{"compound": "monoclinic GeSi2", "space_group": "Cm", "method": "DFT-PBE", "lattice constant a [Å]": 10.93, "lattice parameter b [Å]": 3.927, "unit cell dimension c [Å]": 13.01}
{"compound": "delafossite CuInO2", "space_group": "R-3m", "system": "Pb substituting for In, 1 in 7", "method": "DFT-PBE", "lattice constant a [Å]": 3.409, "unit cell dimension c [Å]": 17.52, "average distance from the dopant site to its 6 nearest neighbors [Å]": 2.411, "relative change in volume per atom [%]": 3.267}
{"compound": "monoclinic Mo4S3Se2Te3", "space_group": "Cm", "system": "Sb_Te center (site 3 of 3), 1/6 substitution", "method": "PBE+D3(BJ)", "lattice constant a [Å]": 26.42, "lattice parameter b [Å]": 3.274, "unit cell dimension c [Å]": 5.693, "average distance from the dopant site to its 3 nearest neighbors [Å]": 2.776, "relative change in volume per atom [%]": -1.046}
{"compound": "SiGe7", "space_group": "Amm2", "method": "DFT (r2SCAN)", "lattice constant a [Å]": 3.984, "lattice parameter b [Å]": 9.782, "unit cell dimension c [Å]": 9.746}
{"compound": "Sn3GeO8", "space_group": "Cmmm", "system": "In substituting for Sn (site 2 of 2), 1 in 6", "method": "DFT-PBEsol", "lattice constant a [Å]": 6.667, "lattice parameter b [Å]": 6.641, "unit cell dimension c [Å]": 6.309, "average distance from the dopant site to its 6 nearest neighbors [Å]": 2.141, "relative change in volume per atom [%]": 1.334}
{"compound": "cubic SrSnO3", "space_group": "Pm-3m", "system": "Bi_Sn center, 1/8 substitution", "method": "DFT-PBE", "lattice constant a [Å]": 4.146, "average distance from the dopant site to its 6 nearest neighbors [Å]": 2.128, "relative change in volume per atom [%]": 2.777}
{"compound": "trigonal SnGeSi", "space_group": "P3m1", "system": "B_Si center (next to 1 Ge and 3 Si), x_B = 12.5%", "method": "DFT (r2SCAN)", "lattice constant a [Å]": 4.090, "unit cell dimension c [Å]": 10.26, "average distance from the dopant site to its 4 nearest neighbors [Å]": 2.203, "relative change in volume per atom [%]": -3.479}
{"compound": "trigonal Ga3Al3PSb5", "space_group": "P3m1", "system": "Zn_Al center (site 2 of 3), 1/9 substitution", "method": "DFT (LDA)", "lattice constant a [Å]": 4.226, "unit cell dimension c [Å]": 20.74, "average distance from the dopant site to its 4 nearest neighbors [Å]": 2.562, "relative change in volume per atom [%]": -0.589}
{"compound": "cubic Cr3CuC", "space_group": "Pm-3m", "method": "DFT-PBEsol", "lattice constant a [Å]": 3.774, "density ρ [g/cm³]": 7.156, "average nearest-neighbor distance [Å]": 2.043, "avg. distance from C to its 6 NNs [Å]": 1.887}
{"compound": "trigonal TaSi3C4", "space_group": "P3m1", "system": "Ga_Si center (site 2 of 3), 1/12 substitution", "method": "DFT-PBE", "lattice constant a [Å]": 3.187, "unit cell dimension c [Å]": 10.60, "average distance from the dopant site to its 4 nearest neighbors [Å]": 2.033, "relative change in volume per atom [%]": 1.254}
{"compound": "ScGe2SbTe5", "space_group": "P3m1", "system": "As substituting for Te (next to 3 Sc), 1 in 20", "method": "rVV10", "lattice constant a [Å]": 4.270, "unit cell dimension c [Å]": 17.12, "average distance from the dopant site to its 3 nearest neighbors [Å]": 2.689, "relative change in volume per atom [%]": -1.562}
{"compound": "gamma-GaSe", "space_group": "R3m", "system": "at a (0001) biaxial strain of +2%", "method": "PBE+D3(BJ)", "lattice constant a [Å]": 3.855, "unit cell dimension c [Å]": 23.44, "expt.": "unstrained GaSe (3-layer polytype, R3m): a = 3.755, c = 23.92 Å"}
{"compound": "rhombohedral InP3", "space_group": "R-3m", "system": "As_P center, x_As = 16.7%", "method": "DFT (r2SCAN)", "lattice constant a [Å]": 7.553, "unit cell dimension c [Å]": 10.16, "average distance from the dopant site to its 2 nearest neighbors [Å]": 2.325, "relative change in volume per atom [%]": 2.571}
{"compound": "rhombohedral PtAu", "space_group": "R-3m", "method": "DFT-PBEsol", "lattice constant a [Å]": 2.808, "unit cell dimension c [Å]": 13.99, "density ρ [g/cm³]": 20.45, "average nearest-neighbor distance [Å]": 2.808, "shortest interatomic distance [Å]": 2.808}
{"compound": "trigonal Ca3Ag3P2Bi", "space_group": "P3", "system": "Se_P center (next to 3 Ag and 6 Ca), 1/6 substitution", "method": "DFT-PBE", "lattice constant a [Å]": 7.385, "unit cell dimension c [Å]": 4.364, "average distance from the dopant site to its 9 nearest neighbors [Å]": 3.081, "relative change in volume per atom [%]": 2.255}
{"compound": "Nb", "space_group": "I4/mmm", "system": "Zr substituting for Nb, under +1.5% of biaxial strain in the (001) plane, 1 in 32", "method": "DFT-PBEsol", "lattice constant a [Å]": 3.319, "unit cell dimension c [Å]": 3.236, "average distance from the dopant site to its 14 nearest neighbors [Å]": 3.067, "relative change in volume per atom [%]": 0.504}
{"compound": "WS2", "space_group": "P63/mmc", "system": "Cl substituting for S, 1 in 16", "method": "PBE+D3(BJ)", "lattice constant a [Å]": 3.148, "unit cell dimension c [Å]": 12.15, "average distance from the dopant site to its 3 nearest neighbors [Å]": 2.516, "relative change in volume per atom [%]": -0.170}
{"compound": "orthorhombic GaN", "space_group": "Cmc21", "system": "at a (11-20) biaxial strain of +1.2%", "method": "DFT (LDA)", "lattice constant a [Å]": 3.132, "lattice parameter b [Å]": 5.531, "unit cell dimension c [Å]": 5.206}
{"compound": "RbSn2AsBr2", "space_group": "P-6m2", "system": "Te substituting for Br, 1 in 8", "method": "DFT (r2SCAN)", "lattice constant a [Å]": 4.232, "unit cell dimension c [Å]": 12.57, "average distance from the dopant site to its 6 nearest neighbors [Å]": 3.367, "relative change in volume per atom [%]": 0.326}
{"compound": "zinc-blende CdTe", "space_group": "F-43m", "method": "DFT-PBEsol", "lattice constant a [Å]": 6.489, "expt.": "a = 6.47 Å (zincblende, 300 K)"}
{"compound": "monoclinic HfTi3Si4", "space_group": "Pm", "system": "Sc_Hf center, 1/4 substitution", "method": "DFT-PBEsol", "lattice constant a [Å]": 5.038, "lattice parameter b [Å]": 3.646, "unit cell dimension c [Å]": 6.583, "average distance from the dopant site to its 7 nearest neighbors [Å]": 2.675, "relative change in volume per atom [%]": 0.176}
{"compound": "orthorhombic CdZnSSe", "space_group": "Pmm2", "system": "Ag_Cd center, 1/8 substitution", "method": "DFT-PBE", "lattice constant a [Å]": 4.015, "lattice parameter b [Å]": 4.107, "unit cell dimension c [Å]": 5.924, "average distance from the dopant site to its 4 nearest neighbors [Å]": 2.576, "relative change in volume per atom [%]": -0.675}
{"compound": "GeSSe", "space_group": "Cc", "system": "Ga substituting for Ge, 8.33% Ga", "method": "DFT-PBE", "lattice constant a [Å]": 8.297, "lattice parameter b [Å]": 8.257, "unit cell dimension c [Å]": 6.185, "average distance from the dopant site to its 4 nearest neighbors [Å]": 2.384, "relative change in volume per atom [%]": -1.321}
{"compound": "GaBS2", "space_group": "P-6m2", "system": "under -1.2% of biaxial strain in the (0001) plane (on the ordered crystal's own axes)", "method": "rev-vdW-DF2", "lattice constant a [Å]": 3.247, "unit cell dimension c [Å]": 14.82}